[DFT-HSE06] Ca4Sb2Se(11-20) slab (P-6m2), 7.4 Å thick layer: E_vac − E_CBM = 2.72 eV
[PBE0@PBE] TaNbO5(010) slab (Cm), 7.7 Å thick layer: calculated minimum direct energy gap = 5.720 eV
[DFT-PBEsol] SiO2 (Pna21): atomic volume = 15.0 Å^3/atom; vs measured: SiO2 (P3121): volume = 12.58 Å³/atom (diffraction)
[DFT-PBEsol] CoNiB2 (Pmn21), (100) surface, 5.9 Å film: average nearest-neighbor distance = 1.910 Å, slab thickness between the outermost nuclei = 4.400 Å, closest atom–atom distance = 1.770 Å
[DFT (LDA)] CaFe2PAs (I4mm), neutral missing P atom (V_P), 25-site supercell (remark: doubtful): density of states N(E) averaged over approximately EF ± 0.4 eV = 0.687 states/eV per atom, spin polarization near EF = -11.68 %, net magnetic moment of the simulation cell (spin only) = 5.077 μB, maximum atom-resolved spin moment = 1.888 μB
[DFT-r2SCAN] Hf2Zr2C3N (R3m), neutral C vacancy (next to 3 Hf and 3 Zr), 32-atom cell: density of states N(E) averaged over approximately EF ± 0.4 eV = 0.204 states/eV per atom
[DFT-PBEsol] SnGe2S2O4 (P1): atomic volume = 17.5 Å^3/atom
[DFT (LDA)] WAsBr, ultrathin sheet, at an in-plane biaxial strain of +2% (remark: doubtful): valence band maximum below the vacuum level = 6.10 eV
[DFT-PBEsol] ordered GaAs0.75Sb0.25 (Cm): E_form = -0.23 eV per atom
[DFT-r2SCAN] L12 Co3Pt(111) slab, 6.2 Å thick layer: density of states N(E) averaged over approximately EF ± 0.2 eV = 0.977 states/eV per atom, spin polarization near EF = -83.05 %, maximum atom-resolved spin moment = 2.022 μB
[rVV10] ferroelectric LiTaO3(11-20) slab (R3c), 10.3 Å thick layer: E_vac − E_CBM = 3.44 eV
[DFT-PBE] Ti2AlC MAX phase, neutral missing C atom (V_C), 32-site supercell: density of states N(E) averaged over approximately EF ± 0.4 eV = 0.506 states/eV per atom